Simulation summary

* Sn2CdCa (P4/mmm), -1.2% equibiaxial strain in (001): revTPSS cell volume per atom 24.5 Å3/atom
* GaIn3Se4 (P3m1), -1% equibiaxial strain in (11-20): HSE06@PBE calculated VBM–CBM gap 0.94 eV
* Fe3Zr2Ge (P6_3/mmc), +3% uniaxial deformation along [0001]: WC DOS near E_F (about ±0.4 eV) 0.658 states/eV per atom, spin polarisation of the electronic states near the Fermi level -5.74 %, maximum site-projected spin moment 1.745 μ_B
* AlFe (Pm-3m), +2% uniaxial deformation along [001]: MACE-MPA-0 (machine-learned potential) (remark: without LO-TO splitting) maximum zone-center phonon frequency (no LO-TO splitting) 294 1/cm
* NiCoB (Ima2), -1% equibiaxial strain in (001): DFT-PBE cell volume per atom 8.6 Å3/atom
* SnHfO4 (F-43m): GW (G₀W₀@PBE) calculated VBM–CBM gap 6.16 eV
* NiSc3C4 (Immm): DFT (LDA) DOS near E_F (about ±0.2 eV) 0.268 states/eV per atom
* CuBr-IV (P4/nmm), (001)-plane biaxial strain: +2.25%, cell clamped out of plane: PBE+D3(BJ) (remark: doubtful: a control may not isolate what it is meant to, or may not be quite as described) lowest optical-branch frequency at the BZ center (negative for an imaginary mode) 44.35 1/cm, ε_∞ (isotropic average) 5.316, zero-frequency electronic refractive index (directional average) 2.306; vs measured: unstrained CuBr (F-43m): refractive index 2.16 (at 535 nm); unstrained CuBr (zincblende, F-43m): electronic permittivity 4.08
* MoSeTe (R3m): PET-OMat-S+D3(BJ) (machine-learned potential) stiffness matrix element C44 18.56 GPa
* Ga8P7Sb (Cm), +3% uniaxial strain along [010]: GFN1-xTB (tight binding) cell volume per atom 23.5 Å3/atom
* CoNi3Si4 (Pm), -1.5% biaxial strain in the (010) plane: DFT-PBEsol longest center-to-vertex distance in the Co coordination polyhedron 2.328 Å, lattice strain perpendicular to the (010) planes 2.681 %
* β-Cu2P2O7, +1% equibiaxial strain in (100): PBE+U+D3(BJ) (remark: not the ground state) calculated VBM–CBM gap 1.62 eV
* Zn2Gd2O5 (C2/c): PBE+U magnetization M 1.56 Bohr magnetons per atom
* MgSnN2 (P3m1): PET-OMat-S (machine-learned potential) modulus of rigidity (Hill average) 59.54 GPa, aggregate Young's modulus Y (VRH) 151.6 GPa, stiffness matrix element C11 207.9 GPa, stiffness matrix element C12 81.25 GPa, stiffness matrix element C13 57.63 GPa, stiffness matrix element C33 194.0 GPa
* TaN (P63/mmc): DFT-PBE heat of formation -0.93 eV/atom; vs measured: TaN (hexagonal): formation enthalpy -251 kJ/mol (298 K)
* Au5In3O4 (C2/m), at p = 5 GPa: DFT-PBE DOS near E_F (about ±0.4 eV) 0.237 states/eV per atom
* TaSbO5 (Cmcm): PBE0@PBE calculated direct band gap 4.773 eV
* perovskite ZnNaF3, +1.5% equibiaxial strain in (001): DFT-PBE effective mass of electrons 0.50 m₀
* Sn3STe2 (P3m1), P3m1 ordered phase, 17% dissimilar pairs: PET-OMAD-S (machine-learned potential) cell volume per atom 28.3 Å3/atom
* Si3C2Ge (Imm2), -4.5% equibiaxial strain in (001): PET-OMat-S (machine-learned potential) strain energy 46.08 meV/atom, average in-plane stress (σ_xx + σ_yy)/2 (tensile > 0) -12.81 GPa
* MnCrSTe (P3m1): LAK magnetization M 0.24 Bohr magnetons per atom
* Sn2GeSi5 (P-42m): DFT (LDA) lowest optical-branch frequency at the BZ center (negative for an imaginary mode) 73.95 1/cm
* InScGa2N4 (R3m): DFT-PBE heat of formation -0.33 eV/atom
* NbSeTe (P3m1), +2.25% equibiaxial strain in (0001): DFT (LDA) (remark: doubtful) DOS near E_F (about ±0.4 eV) 0.761 states/eV per atom
* NbP4 (P4/mmm): DFT-r2SCAN cell volume per atom 16.6 Å3/atom
* BiCaNa3Se4 (P-43m): HSE06@PBE calculated VBM–CBM gap 2.51 eV
* Ta2Nb2AsN3 (C2): PET-OMAD-S (machine-learned potential) (remark: without LO-TO splitting) maximum zone-center phonon frequency (no LO-TO splitting) 523 1/cm
* SnSiO4 (Cmmm): DFT-r2SCAN calculated direct band gap 2.484 eV
* rock-salt InN, (001)-plane biaxial strain: +1.5%, cell clamped out of plane: DFT-PBEsol average in-plane stress (σ_xx + σ_yy)/2 (tensile > 0) 5.556 GPa
* GaInPAs (P3m1): DFT-PBEsol cell volume per atom 24.0 Å3/atom
* rock-salt NaF, at p = 4 GPa: MACE-MPA-0 (machine-learned potential) cell volume per atom 12.1 Å3/atom; vs measured: NaF (Fm-3m) at ambient pressure: volume 12.44 Å³/atom (303 K, diffraction)
* Ni2In-type SnMn2, -0.5% uniaxial deformation along [1-100]: DFT-PBE cell volume per atom 15.9 Å3/atom; vs measured: unstrained SnMn2 (P63/mmc): volume 15.48 Å³/atom (diffraction)